Computed values

Na2ScRuO6 [P4/mmm], P4/mmm order with 67% unlike pairs by rev-vdW-DF2 -> net moment 0.07 μB/atom
MnFe7 [Im-3m] by PET-OMat-S (machine-learned potential) -> volume 11.3 Å³/atom
NiFeBaP2 [#22] by DFT (r2SCAN) -> calculated band gap 0.00 eV
Nb2O5 [C2/m], +3.38% shear strain between [100] and [010] by DFT-PBEsol -> calculated band gap 2.58 eV; vs observed: unstrained Nb2O5 (orthorhombic, Pbam): band gap 3.5 eV
InLaBi2O6 [#146] by DFT (r2SCAN) -> calculated band gap 3.36 eV
In3Cu4Ni4Pd [#156], under 9 GPa by DFT-PBEsol -> density of states within about 0.4 eV of the Fermi level 0.501 states/eV per atom
Ga2CuFe [#123], [001] axis strained uniaxially by -2.4% by SevenNet-0 (machine-learned potential) -> volume 12.9 Å³/atom
Zr5C4O [#71] by DFT (r2SCAN) -> bulk modulus 224 GPa
La5BaSe8 [#82] by DFT-PBEsol -> volume 26.4 Å³/atom
SnAg2MgSe4 [#121], (110) in-plane biaxial strain of -0.75% by vdW-DF2 -> volume 30.3 Å³/atom
InFe6Sb [#123] by DFT-PBEsol -> volume 13.1 Å³/atom
CrCuO4 [#63] by DFT (r2SCAN) (remark: doubtful: this method may have relaxed the cell to another structure than the given one) -> volume 11.6 Å³/atom
AlGaInSb3 [#8], [001] axis strained uniaxially by +1.5% by DFT (r2SCAN) -> calculated band gap 0.62 eV
HfZnCdSe4 [#82] by PBE0 -> calculated smallest direct gap 3.664 eV
Hf2VSSe5 [#8] by MACE-MPA-0 (machine-learned potential) (remark: doubtful: it includes the strain energy of another functional's geometry) -> energy of formation -1.13 eV/atom
Pt6CrNb [#187] by DFT (r2SCAN) -> bulk modulus 252 GPa
MgC2 [C2/m] by DFT (r2SCAN) -> hole mass (harmonic mean over directions) 1.457 m_e
Sc7Ni2Te2 [Imm2], -1.5% uniaxial strain along [100] by SevenNet-l3i5 (machine-learned potential) -> volume 21.5 Å³/atom
In9CuAg2 [#12] by DFT-PBEsol -> energy of formation 0.08 eV/atom
GaAl3As2P2 [Pm] by DFT-PBEsol (remark: doubtful) -> mean electron mass 0.33 m_e
Ga2CuRh4Mn [#123] by PET-OMat-S (machine-learned potential) -> energy of formation -0.45 eV/atom
SnIn2Pd6Sb [#187] by DFT-PBEsol -> volume 18.4 Å³/atom
y-Y2Si2O7, biaxially strained by +1% in the (010) plane, cell otherwise fixed by MACE-MPA-0 (machine-learned potential) -> energy relative to the unstrained cell 1.873 meV/atom, mean in-plane stress, positive in tension 2.234 GPa
Sn4Cu4Pt3NiSc4 [#215], (001) in-plane biaxial strain of +2% by PET-OMat-S (machine-learned potential) -> energy relative to the unstrained cell 1.960 meV/atom, mean in-plane stress, positive in tension 0.979 GPa
CsVI6 [F-43m] by DFT (LDA) -> calculated band gap 0.00 eV
Y2Pd2O5 [P42/m] by hybrid DFT (HSE06) -> calculated smallest direct gap 3.240 eV
C4OS5 [#7] by HSE06+D3 -> lattice constant a 4.102 Å, lattice constant b 11.08 Å, lattice constant c 8.950 Å, density 1.908 g/cm³, mean distance to the nearest neighbour 1.527 Å, β of the conventional cell 106.3 °; vs observed: a = 3.964, b = 11.021 Å (single crystal, 294 K, single-crystal X-ray diffraction, on the paper's own axes)
AgPd2Sb [#123] by DFT-PBEsol -> density of states within about 0.2 eV of the Fermi level 0.439 states/eV per atom, mean Fermi velocity 6.638 10⁵ m/s
LaYAl2 [Amm2] by DFT (r2SCAN) -> density of states within about 0.2 eV of the Fermi level 0.916 states/eV per atom, mean Fermi velocity 3.102 10⁵ m/s
B-Ta2O5 [#15], (100) in-plane biaxial strain of +2% by DFT (r2SCAN) -> energy relative to the unstrained cell 7.803 meV/atom, mean in-plane stress, positive in tension 5.357 GPa
ZnCrO2 [#166], constrained to the MoZnO2 lattice by mBEEF -> density of states within about 0.2 eV of the Fermi level 0.408 states/eV per atom, mean Fermi velocity 3.136 10⁵ m/s, spin polarisation near the Fermi level 75.22 %, largest spin moment on one atom 2.569 μB
Sn3TiSSe7 [#156] by HSE06+D3(BJ) -> calculated band gap 0.76 eV